DFT results

We ran TM on Ag2 Ge1 Mg1 O4 (I-4, tetragonal) and found that its computed energy band gap is 0.27 eV.
We ran r²SCAN+D3(BJ) on Ga2 In1 Se2 Te1 (Cm, monoclinic) and found that its computed energy band gap is 0.92 eV.
When the Ga1 In4 Te5(010) surface (Immm, orthorhombic) (12.3 Å thick) is calculated with r²SCAN+SOC, the computed energy band gap is 0.00 eV.
We ran HSE06+D3 on S4 Sn1 Zr1 (P21/m, monoclinic) and found that its computed energy band gap is 1.93 eV.
We ran HSE12 on the O4 Si1 Zn2(101) surface (I-42m, tetragonal) (8.1 Å thick) and found that its computed energy band gap is 5.18 eV. In experiments on bulk O4 Si1 Zn2 (willemite, R-3), the band gap is 5.4 eV.
We ran GGA-PBEsol on B2 La1 (P6/mmm, hexagonal) and found that its computed energy band gap is 0.00 eV.
We ran r²SCAN on the (001) surface of Sc4CoSb (C2/c) (12.6 Å film) and found that its computed energy band gap is 0.00 eV.
When Ta2RuNi5 (Cmmm) is calculated with rev-vdW-DF2, the computed energy band gap is 0.00 eV.
We ran rSCAN on the Mg2 S1 Se1(110) surface (I-42d, tetragonal) (10.2 Å thick) and found that its computed energy band gap is 3.42 eV.
When the Ag2 Sr1 Te2(11-20) surface (P-3m1, trigonal) (13.9 Å thick) is calculated with HSE, the computed energy band gap is 1.90 eV.
We ran MS-PBEl on the S1 Se4 Sn5(100) surface (C2/m, monoclinic) (18.1 Å thick) (remark: doubtful: the cells may differ in a second way, such as a distortion that only some of them made, so their differences needn't come from the stated change) and found that its computed energy band gap is 0.00 eV.
When Zr2Sc4CoBi2 (Amm2) is calculated with HSE, the computed energy band gap is 0.00 eV.
When the marcasite-type PtBi2(110) surface (8.6 Å thick) is calculated with v2-sregTM, the computed energy band gap is 0.00 eV. In the lab, bulk PtBi2 (Pa-3) shows a band gap of 0 eV (a metal, no gap).
When the (110) surface of HfZr2TiN4 (P4mm) (4.5 Å film) is calculated with HSE, the computed energy band gap is 0.00 eV.
We ran LDA on the Ge1 Ni1 Ta1(100) surface (Pnma, orthorhombic) (6.2 Å thick) and found that its computed energy band gap is 0.00 eV.
We ran HSE on the (110) surface of TaRu5Si4 (P4/mmm) (6.2 Å film) and found that its computed energy band gap is 0.00 eV.
When the (100) surface of LaInO (P4/nmm) (10.1 Å film) is calculated with HISS+SOC, the computed energy band gap is 0.00 eV.
When the (100) surface of BaAl2S4 (I422) (11.5 Å film) is calculated with HSE, the computed energy band gap is 4.42 eV. Experimentally, bulk BaAl2S4 (cubic, Pa-3) has a band gap of 4.1 eV.
We ran HSE on As4 S1 Sc5 (I4/m, tetragonal) and found that its computed energy band gap is 0.00 eV.
When a sheet of CoTeBr (C2/m) (5 layers) is calculated with HSE, the computed energy band gap is 1.42 eV.
We ran HISS on the Bi3 In1 Te6(010) surface (Cmc21, orthorhombic) (7.6 Å thick) and found that its computed energy band gap is 1.56 eV.
We ran r²SCAN on Co1 S1 Y2 (P21/m, monoclinic) and found that its computed energy band gap is 0.00 eV.
When the C2 Mo1 Sc1(11-20) surface (P63/mmc, hexagonal) (6.2 Å thick) is calculated with HSE, the computed energy band gap is 0.00 eV.
When the Fe1 Mn2(100) surface (C2/m, monoclinic) (17.3 Å thick) is calculated with GGA-PBEsol, the computed energy band gap is 0.00 eV.